Mo3Pd2N (P4132): theory against experiment

### Lattice constant a
| source | value | notes |
|---|---|---|
| r²SCAN | 6.824 Å | calculated |
| expt. | 6.817 Å | synchrotron powder X-ray diffraction |

### Volume
| source | value | notes |
|---|---|---|
| PET-MAD-S 1.6 (machine-learned potential) | 13.22 Å³/atom | calculated |
| r²SCAN | 13.24 Å³/atom | calculated |
| GGA-PBEsol | 13 Å³/atom | calculated |
| expt. | 13.20 Å³/atom | diffraction |

### Bulk modulus
| source | value | notes |
|---|---|---|
| r²SCAN | 287 GPa | calculated |
| expt. | 333 GPa | cubic, 300 K, high-pressure powder XRD in diamond-anvil cell |